Simulation summary

PbBaSi$_2$O$_6$ in Amm2, no. 38 by DFT (PBE) (remark: doubtful: it relaxed to a cell whose proportions differ from the given one's by over 8%) -> formation enthalpy -2.3 eV per atom
ordered Si$_{0.5}$Ge$_{0.125}$Sn$_{0.375}$ in Cm, no. 8, biaxial ε$_∥$ = -1.2%, (001) plane by DFT (PBE) -> density of electronic states g(E) within roughly 0.2 eV on either side of the Fermi level 0.034 states/eV per atom, ΔE vs. the undeformed cell 2.570 meV per atom, average in-plane stress (tensile positive) -1.283 GPa
Cd6Se5Te in Cm, +1.5% biaxial strain in the (010) plane by DFT (PBEsol) -> mean atomic volume 30 A^3/atom
SnSi11 in R3 by PET-OMat-S (machine-learned potential) -> mean atomic volume 21 A^3/atom
ordered Na$_2$Se$_{0.25}$S$_{0.75}$ in Pm-3m, no. 221 by PET-OMat-S (machine-learned potential) -> formation enthalpy -1.1 eV per atom
VTiHf$_3$N$_5$ in Imm2, no. 44, +2% [010] uniaxial strain, lateral dimensions fixed by PET-MAD-S 1.6 (machine-learned potential) -> ΔE vs. the undeformed cell 6.670 meV per atom, tension-positive uniaxial stress 9.739 GPa
ordered W$_{0.5}$Mo$_{0.5}$STe in P3m1, no. 156, pressure: 2 GPa by rev-vdW-DF2 -> unit-cell parameter a 3.325 Å, unit-cell edge length c 12.93 Å, mass density 8.035 g/cm³, average distance from each atom to its closest neighbor 2.523 Å, shortest W–neighbor distance in the first coordination shell 2.431 Å, longest W–neighbour distance in the first coordination sphere 2.716 Å
B$_2$NP in P-6m2, no. 187, cell parameters taken from B$_2$NAs by rev-vdW-DF2 -> lowest optical-branch frequency at the BZ center (negative for an imaginary mode) 54.16 cm-1
disodium tungstate (Na$_2$WO$_4$) in Fd-3m, no. 227 by HSE06@PBE -> computed lowest direct bandgap 6.486 eV
AlGa$_2$BN$_4$ in Cm, no. 8 by HSEsol -> computed lowest direct bandgap 4.098 eV
wurtzite aluminum nitride, -4.5% [11-20] uniaxial strain, lateral dimensions fixed by DFT (PBE) -> computed band gap E$_g$ 4.4 eV; vs experiment: unstrained AlN (2H, P63mc): band gap 6.2 eV (direct)
B2 LuMg in Pm-3m, no. 221 by MACE-MPA-0 (machine-learned potential) -> bulk modulus B$_0$ 47 GPa
zinc-blende GeC in F-43m, +3% biaxial strain in the (001) plane by PBE0@PBE -> computed lowest direct bandgap 4.578 eV
Zn$_2$MgO$_3$ in P6$_3$mc, no. 186 by r2SCAN+D3(BJ) (remark: doubtful: it includes the strain energy of another functional's geometry) -> formation enthalpy -2.1 eV per atom
ordered Rb$_2$K$_{0.5}$Na$_{0.5}$AuO in P4/mmm, no. 123, under biaxial strain of -4.5% in the (001) plane, other dimensions fixed by HSE03 (remark: doubtful: the step to a band edge, which was taken from another method's bands, may not hold here) -> computed band gap E$_g$ 0.9 eV
ordered GeS$_{0.5}$Se$_{0.5}$, 2D sheet by DFT (PBE) (remark: doubtful) -> lattice parameter b 4.345 Å
ilmenite-type MgSnO3 in R-3 by PET-MAD-S 1.6 (machine-learned potential) -> G$_H$ 86.86 GPa, E$_{VRH}$ 220.4 GPa, c$_{11}$ 307.0 GPa, c$_{12}$ 128.0 GPa, c$_{13}$ 80.79 GPa, c$_{33}$ 252.3 GPa
CuSiSb$_2$ in P4/mmm, no. 123 by PBE+SOC (remark: doubtful) -> density of electronic states g(E) within roughly 0.2 eV on either side of the Fermi level 0.490 states/eV per atom, mean Fermi velocity ⟨v$_F$⟩ 9.676 10⁵ m/s
diamond cubic silicon in Fd-3m, no. 227 by hybrid DFT (HSE06) -> computed band gap E$_g$ 1.2 eV; vs experiment: band gap 1.14 eV (diamond, 298 K)
AsSbSe3 in Pnma by DFT-LDA -> computed band gap E$_g$ 0.2 eV
ordered PbZr$_{0.5}$Ti$_{0.5}$O$_3$ in Pmm2, no. 25, initial structure: Pm by mBJ -> computed band gap E$_g$ 2.9 eV
Ga$_2$Zn$_3$O$_6$ in R3m, no. 160 by DFT (PBE) -> hole effective mass (harmonic mean over directions) 1.035 m_e
Ta$_2$Sn$_2$O$_7$ in Fd-3m, no. 227 by MACE-MPA-0 (machine-learned potential) -> mean atomic volume 14 A^3/atom; vs experiment: volume 13.04 Å³/atom (diffraction)
GaAlAsSb in R3m by DFT (PBEsol) -> formation enthalpy -0.2 eV per atom